1. hexagonal Nb4InGeN2 in P-6m2, No. 187: HSE06 calculated bandgap 0.00 eV
2. trigonal cesium yttrium selenide CsYSe2 in P-3m1, No. 164: WC hole effective mass (harmonic mean over directions) 0.440 m0
3. CaCu5-type SrPt5, +2.4% biaxial strain in the (10-10) plane, other dimensions held: HSE06 (remark: without LO-TO splitting) maximum zone-center phonon frequency (no LO-TO splitting) 193 cm-1
4. tetragonal TaNbMo intermetallic in I4/mmm, No. 139: BEEF-vdW DOS within ~0.4 eV of EF 0.981 states/eV per atom, enthalpy of mixing ΔH_mix from the P4/mmm end members TaMo2 and TaNb2 11.16 meV atom⁻¹
5. hexagonal NbVCN in P-6m2, No. 187: HSE12s calculated bandgap 0.00 eV
6. hexagonal Hf4InPC2 in P-6m2, No. 187: r2SCAN min. optical phonon freq. at Γ (imag. as negative) 66.67 cm-1
7. monoclinic WP2: LDA DOS within ~0.2 eV of EF 0.294 states/eV per atom
8. monoclinic strontium lanthanum oxide SrLaO4 in Cm, No. 8, +0.75% biaxial strain in the (100) plane: PET-OMat-S (machine-learned potential) volume 16.9 Å^3/atom
9. B2 RuTi in Pm-3m: PET-OMAD-S (machine-learned potential) incompressibility 206 GPa
10. tetragonal yttrium hafnium niobium oxide YHf2NbO8 in I-4, No. 82: MACE-MPA-0 (machine-learned potential) (remark: doubtful: the cell is unstable against strain in DFT) second-order elastic constant C11 321.9 GPa, second-order elastic constant C12 108.8 GPa, second-order elastic constant C13 90.85 GPa, second-order elastic constant C33 275.6 GPa, second-order elastic constant C44 25.36 GPa
11. rhombohedral YC3O6H3 in R3m, No. 160: DD-RSH-CAM calculated bandgap 8.37 eV
12. Fe3N2 in I4/mmm: BEEF-vdW (remark: not the ground state) DOS within ~0.4 eV of EF 1.096 states/eV per atom, maximum local spin moment 2.508 μ_B
13. rhombohedral MgCN2 in R-3m, No. 166, -0.5% uniaxial strain along [0001]: DD-r²SCANH calculated bandgap 6.61 eV
14. trigonal beryllium zinc telluride BeZnTe2 in P3m1, No. 156: PBEsol volume 25.0 Å^3/atom
15. orthorhombic GeF2 in P2_12_12_1, No. 19: rVV10 (remark: doubtful) a 4.558 angstrom, length of lattice vector c 7.887 angstrom, mean nearest-neighbor separation 1.928 angstrom; vs experimental value: a = 4.682, b = 5.158, c = 8.312 Å (diffraction, on the paper's own axes)
16. hexagonal gold zinc germanide AuZn2Ge in P6_3/mmc, No. 194: HSE06 volume 17.8 Å^3/atom